DFT results

| Compound | Symmetry | System | lab value | Theory | Remark | Result |
|---|---|---|---|---|---|---|
| ordered Ti₀.₅Hf₀.₅N | R3̄m | at 2 GPa | - | PBEsol | - | theoretical band gap 0.00 eV |
| Nb₅CN₄ | R3̄m | at 20 GPa | - | LDA | - | density of states within about 0.2 eV of the Fermi level 0.405 states/eV per atom |
| Pb3O4 | Pbam | -0.5% biaxial strain in the (001) plane | unstrained Pb3O4 (minium, P42/mbc): density = 9.07 g/cm³ (298 K) | HSE06 | - | lattice constant a 7.107 Å; lattice constant b 9.895 Å; lattice constant c 3.444 Å; density 9.400 g/cm³; mean distance to the nearest neighbour 2.204 Å; shortest distance from Pb to its first shell of neighbours 2.139 Å |
| Mo₄La₂O₁₅ | P2₁/c | +1% equibiaxial strain in (001) | - | r2SCAN | - | volume 14.9 Å³/atom |
| BiInSe₂ | R3m | uniaxial strain ε = +0.5% along [11̄00] | - | HSE06 | - | theoretical band gap 0.61 eV |
| HfCdF₆ | R3̄ | - | - | PET-OMat-S (machine-learned potential) | without LO-TO splitting | top optical phonon 634 cm-1 |
| Fe₂Al₂BaO₇ | P6₃/m | at 4.5 GPa | - | r2SCAN | - | bulk modulus 170 GPa |
| FeCaSrBaO₆ | F4̄3m | - | - | r2SCAN | - | density of states within about 0.2 eV of the Fermi level 0.366 states/eV per atom; spin polarisation near the Fermi level -99.90 %; largest spin moment on one atom 2.396 μB |
| RuTiZrHfN₄ | P2/m | +4.5% equibiaxial strain in (001) | - | LDA | - | density of states within about 0.2 eV of the Fermi level 0.768 states/eV per atom |
| Ag₅Pd₄ | C2/m | +1.5% equibiaxial strain in (001) | - | PBEsol | - | density of states within about 0.2 eV of the Fermi level 0.383 states/eV per atom; energy relative to the unstrained cell 3.784 meV/atom; mean in-plane stress, positive in tension 2.494 GPa |
| CsBrCl₆ | C2/m | - | - | OFR2 | - | theoretical smallest direct gap 1.822 eV |
| Mn₄Pt₇ | P1̄ | - | - | PBEsol | not the ground state | energy of formation -0.21 eV/atom |
| InCoY | C2/m | - | - | HSE06 | doubtful: it relaxed to a cell whose proportions differ from the given one's by over 8% | lowest optical phonon at the zone centre (negative if imaginary) -227.9 cm⁻¹ |
| InMnSi | Pnma | - | - | MACE-MPA-0 (machine-learned potential) | doubtful: it relaxed to a cell whose proportions differ from the given one's by over 8% | energy of formation 0.22 eV/atom |
| PdHfSi | Pnma | - | volume = 16.05 Å³/atom (diffraction) | PET-MAD-S 1.6 (machine-learned potential) | - | volume 16.0 Å³/atom |
| V₂CaO₆ | C2/m | +2.4% equibiaxial strain in (001) | - | HSE06 | - | theoretical band gap 4.52 eV |
| ThSF₂ | Pmmn | - | - | SCAN | - | energy of formation -3.68 eV/atom |
| In₄Pt₄Co₄Zr₃Hf | P4̄3m | up-up-down-down spin configuration | - | HISS | - | theoretical band gap 0.00 eV |
| Sn₂PbSe₃ | Immm | - | - | SevenNet-0 (machine-learned potential) | - | volume 28.6 Å³/atom |
| C₆H₅N₃OSe | P2₁ | at 6 GPa | - | rVV10 | - | lattice constant a 7.533 Å; lattice constant b 3.425 Å; lattice constant c 10.98 Å; density 2.533 g/cm³; mean distance to the nearest neighbour 1.237 Å; mean distance from the Se site to its 2 nearest neighbours 1.863 Å |
| InBiTe | Pnma | - | - | PET-OMat-S (machine-learned potential) | doubtful: it relaxed to a cell whose proportions differ from the given one's by over 8% | shear modulus (Hill average) 11.14 GPa; Young's modulus (Hill average) 27.52 GPa; Poisson's ratio (Hill average) 0.235; longitudinal speed of sound in a polycrystal 2.183 km/s; transverse speed of sound in a polycrystal 1.284 km/s; elastic Debye temperature 127.2 K |
| MgSn3Se3Te | Pmm2 | - | - | r2SCAN | - | volume 27.3 Å³/atom |
| CBr₃F₃Si | C2/m | - | - | r²SCAN+D3(BJ) | - | mean electron mass 1.50 m_e |
| Al₃Ga₃Sb₂PAs₃ | Cm | uniaxial strain ε = +1.5% along [100] | - | PBEsol | - | hole mass (harmonic mean over directions) 0.161 m_e; energy relative to the unstrained cell 1.651 meV/atom; uniaxial stress, positive in tension 1.511 GPa |
| Ba2Rh2Zn | C2/c | - | - | r2SCAN | - | density of states within about 0.2 eV of the Fermi level 0.384 states/eV per atom |
| beta-InSe | P63/mmc | +1% uniaxial strain along [0001] | - | PET-MAD-S 1.6+D3(BJ) (machine-learned potential) | - | volume 29.7 Å³/atom |
| PtCuF₆ | P3̄1c | - | - | SevenNet-0 (machine-learned potential) | - | elastic constant C44 11.67 GPa; Poisson's ratio (Hill average) 0.353; longitudinal speed of sound in a polycrystal 2.938 km/s; transverse speed of sound in a polycrystal 1.400 km/s; elastic Debye temperature 200.6 K |
| Al₂Ga₂Li₄Se₃S₅ | P1 | - | - | PET-MAD-S 1.6+D3(BJ) (machine-learned potential) | - | energy of formation -1.31 eV/atom |
| Zr₂N₂Te | Immm | - | - | r2SCAN | - | volume 19.7 Å³/atom |
| Al₅Co₂ | P6₃/mmc | - | volume = 13.67 Å³/atom (diffraction) | PBEsol | - | volume 13.5 Å³/atom |
| AlIn₂Sb₃ | Imm2 | - | - | PET-OMat-S+D3(BJ) (machine-learned potential) | - | volume 32.9 Å³/atom |
| Ga₆NP₄As | P3m1 | - | - | LDA | doubtful: it includes the strain energy of another functional's geometry | energy of formation -0.30 eV/atom |